Simulation summary

According to PET-OMAD-S (machine-learned potential), SnPb (space group Fm-3m) (using the SnSb cell parameters) has a VRH shear modulus G of 18.28 GPa, a VRH Young's modulus of 50.12 GPa, a C11 of 150.5 GPa, a C12 of 21.69 GPa, a C44 of 4.94 GPa and a Voigt-Reuss-Hill Poisson ratio ν_VRH of 0.371.

According to WC, PtHgIn (space group P3m1) (biaxially strained by -3.6% in the (0001) plane, cell otherwise fixed) has a mean density of states in a window of roughly ±0.2 eV centred on E_F of 0.385 states/eV per atom.

In experiments on unstrained CuInSe2 (I-42d), the volume is 24.29 Å³/atom (diffraction). At the PET-OMAD-S (machine-learned potential) level, α-CuInSe2 (-0.5% (110) biaxial strain) shows a V/N of 24.0 Å³ per atom.

According to PBEsol, a two-dimensional crystal of Sc2BiSbSe4Te2 (ε_biax = +2% in plane) has a mean nearest-neighbour (NN) spacing of 2.810 Å, a distance between the outermost atomic planes of 6.543 Å, a minimum first-shell distance around Se of 2.640 Å and a longest Se–X distance (X = first-shell neighbor) of 3.053 Å.

Experiment gives LiMnPO4 (Pnma) an ordered moment of 4.29 μB (for Mn). At the PBEsol level, LiMnPO4 (space group P-42c) shows a maximum local spin moment of 4.418 μ_B and an energy relative to the ordered I-4 structure of 2.393 meV atom⁻¹.

According to LAK, ordered PbS0.5Se0.5 (space group P-1) (P-1 site ordering) (remark: doubtful: it includes the strain energy of another functional's geometry) has an energy relative to the ordered C2/m structure of 1.718 meV atom⁻¹.

According to PBEsol+U, Zn2TiGeO6 (space group R3) (remark: doubtful) has an electron effective mass m* of 0.45 mₑ.

According to r2SCAN, HfZrTi2Se8 (space group C222) has a formation energy from the elements of -1.24 eV/atom.

According to PBEsol, ZrV4N5 (space group Immm) (-1.2% uniaxial strain along [100]) has a mean density of states in a window of roughly ±0.2 eV centred on E_F of 0.712 states/eV per atom and a uniaxial stress (tension positive) of -5.056 GPa.

At the PBEsol level, ZrPtNi2Si4 (space group Pm) (under an applied pressure of 4 GPa) shows a mean density of states in a window of roughly ±0.2 eV centred on E_F of 0.357 states/eV per atom.

At the LAK level, KTiOSe (space group Pmm2) shows a calculated band gap E_g of 0.52 eV.

According to optB88-vdW, Ca3SnI8 (space group P3m1) has a harmonic mean of the directional hole effective masses of 2.524 mₑ.